Simulation summary

According to HSE06, Ga3P2Sb [I-4m2] has a theoretical bandgap of 1.28 eV. As measured, Ga3P2Sb (alloy, F-43m) has a band gap of 1.7 eV (film, spectroscopic ellipsometry).
According to HSE06@PBE, tetragonal SrWO4 has a theoretical bandgap of 6.21 eV.
At the WC level, cubic BAs [F-43m, cubic] (4 GPa) shows a theoretical bandgap of 1.05 eV. When BAs (zincblende, F-43m) at ambient pressure is measured, the band gap is 1.83 eV (single crystal, UV-Vis transmission).
At the LAK level, marcasite-type RuAs2 [Pnnm] (-1% biaxial strain in the (001) plane) shows a theoretical bandgap of 0.67 eV. In the lab, unstrained RuAs2 (Pnnm) shows a band gap of 0.8 eV.
According to r2SCAN, Al1 As1 N1 Sb1 [R3m, rhombohedral] has a theoretical bandgap of 0.32 eV.
According to LDA, B6 Y1 [Pm-3m, cubic] has a theoretical bandgap of 0.00 eV.
According to PBEsol, rutile ZnF2 [P42/mnm] has a theoretical bandgap of 3.35 eV. In experiments on ZnF2 (P42/mnm), the band gap is 7.0 eV.
According to SCAN, Pd1 S1 [P4_2/mmc, tetragonal] (same cell size and shape as PtS) (remark: doubtful: the gap is so narrow that the bands may be crossed or inverted) has a theoretical bandgap of 0.13 eV. In the lab, unstrained Pd1 S1 (P42/m) shows a band gap of 1.6 eV.
At the PW91 level, hexagonal close-packed Ti ((0001)-plane biaxial strain: +3%) shows a theoretical bandgap of 0.00 eV. As measured, unstrained Ti (P63/mmc) has a band gap of 0 eV (a metal, no gap).
According to r2SCAN, N3 Nb1 Ti1 V1 [I4mm, tetragonal] has a theoretical bandgap of 0.00 eV.
At the vdW-DF-cx level, B2 CoAl [Pm-3m] (at 5 GPa) shows a theoretical bandgap of 0.00 eV. In the lab, CoAl (Pm-3m) at ambient pressure shows a band gap of 0 eV (metallic, no gap).
According to LDA+SOC, Se1 Zn1 (+2% strain along [111], no Poisson relaxation) has a theoretical bandgap of 0.86 eV. Measurements on unstrained Se1 Zn1 (F-43m) find a band gap of 2.7 eV (bulk).
At the PBE0 level, Sc2AlN3 [P-3m1] (+3% biaxial strain in the (10-10) plane, other dimensions held) shows a theoretical bandgap of 2.25 eV.
At the PBE0@PBE level, beta-SrCN2 [R-3m, rhombohedral] shows a theoretical bandgap of 5.11 eV.
According to HSEsol, Ba1 Cu2 Se2 [I4/mmm, tetragonal] has a theoretical bandgap of 1.18 eV. When Ba1 Cu2 Se2 (Pnma) is measured, the optical gap is 1.8 eV (roughly, at room temperature, by optical transmission and diffuse reflectance, on a polycrystal).
According to PBE+SOC, PtTe [P-6m2] has a theoretical bandgap of 0.00 eV. Measurements on PtTe (R-3m) find a band gap of 0 eV (a metal, no gap).
At the WC level, Al1 Sb1 shows a theoretical bandgap of 1.13 eV. As measured, it has a band gap of 1.6 eV (zincblende, 0 K).
According to PBE, B2 TiRu has a theoretical bandgap of 0.00 eV. When it is measured, the band gap is 0 eV (B2, a metal, no gap).
According to BLYP, IrCu [P-6m2] has a theoretical bandgap of 0.00 eV.
At the WC level, D022 NbAl3 shows a theoretical bandgap of 0.00 eV. Experiment gives NbAl3 (phase not stated) a band gap of 0 eV (metallic, no gap).
At the r2SCAN level, Pb2 S1 Se1 [P3m1, trigonal] shows a theoretical bandgap of 0.67 eV. When PbS0.5Se0.5 (alloy, Fm-3m) is measured, the band gap is 0.33 eV (300 K).
At the HSE06@PBE level, cubic perovskite CsCaBr3 shows a theoretical bandgap of 5.57 eV.
At the AM05 level, half-Heusler ZrCoBi shows a theoretical bandgap of 1.02 eV.
According to LDA, Be1 Se1 Te1 Zn1 [R3m, rhombohedral] has a theoretical bandgap of 1.45 eV.